Computed values

crystal & symmetry & case & method & atomic volume [Å^3/atom] & lab value \\
\hline
Hg$_2$STe & No. 8 & - & SevenNet-0 (machine-learned potential) & 31.9 & - \\
Hf$_3$N$_2$O$_3$ & No. 63 & P = 2 GPa & PBE & 13.9 & - \\
NiHI & No. 194 & uniaxially strained by -1.5% along [0001] & PBE & 17.9 & - \\
rock salt ScN & - & - & PBEsol & 11.1 & volume = 11.46 Å³/atom (diffraction) \\
NaHgSb & No. 194 & - & LDA & 26.5 & - \\
RbWN$_2$F & No. 123 & - & optB86b-vdW & 13.8 & - \\
WB$_4$ & No. 71 & +1.5% biaxial strain parallel to (001) & MACE-MPA-0 (machine-learned potential) & 8.8 & unstrained WB4 (P63/mmc): volume = 7.42 Å³/atom (diffraction) \\
TaNb$_4$C$_5$ & No. 166 & +4.5% biaxial strain parallel to (0001) & PBE & 11.9 & - \\
Co$_4$GeSi$_3$ & No. 146 & uniaxially strained by -1% along [11$\bar{2}$0] & MACE-MPA-0+D3(BJ) (machine-learned potential) & 10.8 & - \\
Pt$_8$GeSi$_7$ & No. 6 & - & PBEsol & 15.1 & - \\
Fe6Co5Pd & Pmmm & - & SevenNet-l3i5 (machine-learned potential) & 11.8 & - \\
3R-NbSe2 & R3m & -1.5% biaxial strain in the (0001) plane & GFN1-xTB (tight binding) & 17.2 & unstrained NbSe2 (R3m): volume = 21.62 Å³/atom (diffraction) \\